Calculated properties

formula & space group & system & functional & mean atomic volume [Å^3/atom] & expt. \\
\hline
ordered TiSi$_{0.5}$Ge$_{0.5}$O$_{4}$ & No. 44 & biaxially strained by -3% in the (001) plane & PET-OMat-S (machine-learned potential) & 9.4 & - \\
ordered Si$_{0.125}$Ge$_{0.875}$ & No. 38 & - & DFT (LDA) & 23.7 & - \\
CuAu-ordered AlGaAs2 & P-4m2 & +0.5% uniaxial strain along [100] & DFT (LDA) & 22.2 & - \\
ordered Sr$_{0.5}$Ca$_{0.5}$SnO$_{3}$ & No. 51 & 67% unlike-species pairs, Pmma ordering & MACE-MPA-0 (machine-learned potential) & 13.4 & - \\
zinc-blende GaN & No. 216 & biaxially strained by +2% in the (001) plane & DFT-PBEsol & 11.6 & unstrained GaN (P63mc): volume 11.52 Å³/atom (diffraction) \\
ordered Si$_{0.5}$Sn$_{0.5}$ & No. 38 & - & DFT-r2SCAN & 22.0 & - \\
HfCr2Ta3N6 & Pmm2 & - & DFT-PBE & 10.5 & - \\
Al$_{4}$NiRu & No. 139 & biaxially strained by -1% in the (001) plane & DFT-PBEsol & 15.6 & - \\
PtSnSe$_{4}$ & No. 10 & biaxially strained by +0.5% in the (100) plane & r2SCAN+D3(BJ) & 23.7 & - \\
WTaN2 & P-3m1 & - & SevenNet-0 (machine-learned potential) & 10.5 & - \\
willemite-II Si$_{3}$N$_{4}$ & No. 220 & at 15 GPa & GFN1-xTB (tight binding) & 9.8 & Si3N4 (P63/m) at ambient pressure: volume 10.39 Å³/atom (200 K, diffraction) \\
ordered Cs$_{0.5}$K$_{0.5}$Cl & No. 166 & at 2 GPa & DFT-r2SCAN & 33.2 & - \\